Calculated properties

With RPA@r²SCAN, we obtain for In2NbV5 (space group I4/mmm, no. 139) a formation energy from the elements of -0.02 eV atom⁻¹.
Calculations on CdHgTe4Zn2 (space group P-42m, no. 111) with PET-OMat-S+D3(BJ) (machine-learned potential) yield a C44 of 24.11 GPa, a ν_VRH of 0.331, a longitudinal sound speed in the polycrystalline material of 3.227 km/s, an aggregate shear-wave velocity VS of 1.621 km/s and an elastic Debye temperature θD of 171.6 K.
Calculations on ordered Mg0.5Zn0.5Hf (space group P4mm, no. 99) with MACE-MPA-0 (machine-learned potential) yield a G_VRH of 43.26 GPa, a polycrystalline Young's modulus (Hill) of 109.5 GPa, a C11 of 148.1 GPa, a C12 of 36.12 GPa, a C13 of 60.93 GPa and a C33 of 95.89 GPa.
Calculations on Ca5S4Se (space group I4/mmm) with SCAN (remark: doubtful: it includes the strain energy of another functional's geometry) yield a formation energy from the elements of -2.42 eV atom⁻¹.
Calculations on Cu2LaMg (space group Fm-3m, no. 225) with PET-OMAD-S (machine-learned potential) yield a frequency of the lowest Γ-point optical mode (negative values denote imaginary frequencies) of 61.58 1/cm.
In the lab, unstrained SiO2 (P42/mnm) shows an optical gap of 8.75 eV (single crystal, 290 K, optical absorption threshold). With B1WC, we obtain for stishovite (silicon dioxide) (space group P4_2/mnm, no. 136) (ε = -3% along [100], all other strain components zero) a calculated VBM–CBM gap of 7.81 eV.
With rVV10, we obtain for MoSe2Te2Ti (space group P2/m, no. 10) a formation energy from the elements of -0.49 eV atom⁻¹.
Calculations on In2SSeTe (space group Cm, no. 8) with HSE yield a calculated VBM–CBM gap of 1.23 eV.
With r²SCAN, we obtain for CaN2Zr (space group R-3m, no. 166) (+0.5% isotropic strain within the (0001) plane) a lattice strain Δd/d0 of the (0001) planes of -0.208 %.
With GGA-PBEsol, we obtain for F2Ga2MoO8W (space group P-4m2, no. 115) (ε = +1.6% along [100], all other strain components zero) a frequency of the lowest Γ-point optical mode (negative values denote imaginary frequencies) of -31.75 1/cm.
Calculations on Br2Li4O (space group I4/mmm, no. 139) with GGA-PBEsol (remark: without LO-TO splitting) yield a highest Γ-point phonon frequency of 512 1/cm.
Calculations on half-Heusler RhScTe with HSE yield a calculated VBM–CBM gap of 1.07 eV.
With r²SCAN, we obtain for GaNbO6Pb2 (space group P4/mmm, no. 123) (remark: doubtful) an effective mass of electrons of 0.45 m_0.
Calculations on NaPSr (space group F-43m, no. 216) with GGA-PBEsol yield a volume per atom of 28.3 A^3/atom.
With r²SCAN+D3(BJ), we obtain for Ba2O6SrW (space group C2/m, no. 12) (remark: without LO-TO splitting) a highest Γ-point phonon frequency of 820 1/cm.
With PET-OMAD-S (machine-learned potential), we obtain for zinc-blende magnesium selenide (space group F-43m, no. 216) an average κL at room temperature of 11.65 W m-1 K-1 and a Tr(κL)/3 at room temperature with zero isotopic mass variance of 12.21 W m-1 K-1.
Calculations on HfSe3Te3Zr2 (space group P3m1, no. 156) (at p = 4.5 GPa) with rVV10 yield a volume per atom of 25.7 A^3/atom.
Calculations on BiGeIn (space group Cm, no. 8) with GGA-PBEsol yield a formation energy from the elements of 0.15 eV atom⁻¹.
Calculations on AlBrClI (space group P1, no. 1) with vdW-DF3-opt1 yield an alloy formation enthalpy from the P1 parent compounds AlClBr2 and AlClI2 of 7.492 meV/atom.
In experiments on KNbO3 (orthorhombic perovskite, Amm2), the formation enthalpy is -1336 kJ/mol, or -2.769 eV/atom (powder, 298 K, oxide melt solution calorimetry with thermochemical cycle). With GGA-PBEsol, we obtain for rhombohedral potassium niobium oxide a formation energy from the elements of -2.65 eV atom⁻¹.
With HISS, we obtain for AlBaGaTe4 (space group P-42m, no. 111) (remark: doubtful) a hole conductivity effective mass (directional harmonic mean) of 0.334 m_0.
Calculations on AlLuOY2 (space group P4/mmm, no. 123) (at p = 5 GPa) with vdW-DF2 yield a density of states within about 0.2 eV of the Fermi energy of 0.618 states/eV per atom.
Calculations on cubic Cs2NaAlF6 (space group Fm-3m) (+1% biaxial strain in the (001) plane) with r²SCAN yield a strain energy Es of 0.421 meV/atom and an average in-plane normal stress (+ tensile, − compressive) of 0.425 GPa.
With GGA-PBEsol, we obtain for 2H-CuO2Y (ε = +1.6% along [0001], all other strain components zero) an ε(0) of 11.4.